DFT results

rhombohedral GaBPAs (#160), under -1.2% of biaxial strain in the (0001) plane (on the ordered crystal's own axes)
functional: DFT (PBEsol)
calculated largest energy gap near the Fermi level: 0.447 eV
calculated HOMO-LUMO gap: 0.447 eV

Pt3PdSe8, neutral Pt antisite on the Pd site in a sheet, 48-atom cell
functional: HSEsol
calculated largest energy gap near the Fermi level: 1.418 eV
calculated HOMO-LUMO gap: 1.418 eV

orthorhombic CrIn2SbO8 (#65), substitutional F impurity at the O site (next to 1 Cr), 1 in 16
functional: HSE12
remark: doubtful
calculated largest energy gap near the Fermi level: 1.992 eV

K2Na2ThO4 (C2/m), Ca substituting for K, 1 in 6
functional: r2SCAN meta-GGA
calculated largest energy gap near the Fermi level: 1.712 eV
calculated HOMO-LUMO gap: 0.116 eV

cubic aluminum arsenide
functional: HSEsol
calculated largest energy gap near the Fermi level: 2.092 eV
calculated HOMO-LUMO gap: 2.092 eV
expt.: band gap 2.15 eV (zincblende, 298 K)

FeSi-type RuSi (P213), Li substituting for Si, 1 in 16
functional: HSE06 hybrid DFT
calculated largest energy gap near the Fermi level: 0.474 eV
calculated HOMO-LUMO gap: 0.000 eV
expt.: undoped RuSi (P213): band gap 0.26 eV (electrical transport)

cubic Mg4HfSnO8 (#216)
functional: HISS
calculated largest energy gap near the Fermi level: 5.599 eV
calculated HOMO-LUMO gap: 5.599 eV

trigonal BaSrAg2Sb2 (#164), neutral Ag vacancy defect, 24-atom cell
functional: HSE06 hybrid DFT
calculated largest energy gap near the Fermi level: 0.522 eV
calculated HOMO-LUMO gap: 0.000 eV